First-principles data

| Formula | Space group | Case | Method | Result | expt. |
|---|---|---|---|---|---|
| orthorhombic GeS | Pnma | sheet, 1 layer | revPBE | ionization potential (IP) 4.9 eV | GeS (orthorhombic layered, Pnma): ionisation energy = 5.74 eV (XPS) |
| trigonal Cu<sub>3</sub>Bi<sub>2</sub> | P-3m1 | free-standing 2D crystal, 2-layer stack | PBE+D3(BJ) | avg. NN distance r<sub>NN</sub> 2.548 angstrom; separation of the outermost nuclei along the surface normal 11.55 angstrom; mean interlayer d-spacing 7.226 angstrom | - |
| In3AlSb3As | Pmmm | - | revPBE+D3(BJ) | average DOS within approximately ±0.4 eV of the Fermi level 0.474 states/eV per atom | - |
| (010) monoclinic Cs<sub>2</sub>AuCuO<sub>2</sub> surface | C2/m | 8.7-Å-thick slab | r2SCAN | computed band gap 1.1 eV | - |
| (10-10) rhombohedral nickel monoaluminide surface | R-3m | 7.0-Å-thick slab | PBEsol | surface energy σ 1.6 J m-2 | - |
| cubic NiIr<sub>3</sub> | Pm-3m | - | PBE | net spin moment 0.4 μB/atom | - |
| indium gallium aluminum arsenide InGaAl4As6 | C222 | - | PBEsol+D3(BJ) | formation energy -0.3 eV per atom | - |
| tetragonal PtNiSiGe | P4mm | - | PBEsol | mixing energy relative to PtNiSi<sub>2</sub> and PtNiGe<sub>2</sub> in the P4mm structure 12.52 meV atom⁻¹ | - |